Simulation summary

crystal, symmetry, functional, remark, result, measured
NiGe(BO3)2, R-3, r2SCAN+U, the magnetic order is undecided, largest atomic moment 1.74 μB; magnetisation 0.27 T; lead of parallel spins over the best other order 0.0 meV per magnetic atom, -
YMnFeO4, P2/m, r2SCAN+U, -, density 4.87 g/cm³; energy above competing phases 16 meV/atom, -
Mg3(SO4)2(TeO3), P1, DFT-r2SCAN, -, density 2.87 g/cm³; cohesive energy 4.62 eV/atom, -
rubidium tetrafluoroaluminate, Cmcm, DFT-r2SCAN, -, volume 14.8 Å³ per atom, RbAlF4 (P4/mbm): volume = 13.74 Å³/atom (diffraction)